Computed values

Crystal; Symmetry; System; Method; Remark; V/N [Å^3/atom]; lab value
Zr5Ge3; P63/mcm; at 6 GPa; DFT (PBEsol); -; 18.5; -
Ga2PAs; P4/mmm; -; vdW-DF3-opt2; -; 18.1; -
monoclinic Cd3Zn4SSe6; Cm; uniaxial strain ∥ [010]: +1.5%; HSE06 hybrid DFT; -; 25.1; -
tetragonal ScIrPdB2; I-4m2; -; MACE-MPA-0 (machine-learned potential); -; 12.3; -
Al3GaBP5; Cm; +1% uniaxial strain along [001]; r2SCAN meta-GGA; -; 18.6; -
cubic perovskite CsMgF3; -; initial symmetry I4/mcm; PET-MAD-S 1.6 (machine-learned potential); -; 14.7; -
hexagonal NbCoSn; P-62m; -; PET-OMat-S (machine-learned potential); -; 16.6; NbCoSn (F-43m): volume 17.57 Å³/atom (diffraction)
rhombohedral MnCo4Te6; R-3; -1% (0001) biaxial strain; HSE06 hybrid DFT; "not the ground state; doubtful"; 21.0; -
triclinic C20H16Br2; P-1; P = 1.5 GPa; HSE06+D3; -; 9.6; C20H16Br2 (P-1) at ambient pressure: volume 10.60 Å³/atom (133 K, diffraction)
hexagonal HfPdAs; P-62m; -; AM05; -; 16.7; -
tetragonal Y2Ga2Ge2N; I4/mmm; P = 5 GPa; DFT (PBEsol); -; 17.4; -
tetragonal Pd4Cu3Ge; I4/mmm; -; r2SCAN meta-GGA; -; 13.5; -
tetragonal EuSi2; I4_1/amd; -; r2SCAN meta-GGA; -; 20.7; EuSi2 (P6/mmm): volume 21.24 Å³/atom (diffraction)
SnTeSe; Pmn21; -; SCAN+rVV10; -; 31.0; -
GeIrF6; R-3; -; r2SCAN meta-GGA; -; 12.8; -
monoclinic MoCo2NiSi5; Cm; uniaxial strain ∥ [001]: +0.5%; DFT (PBEsol); -; 13.2; -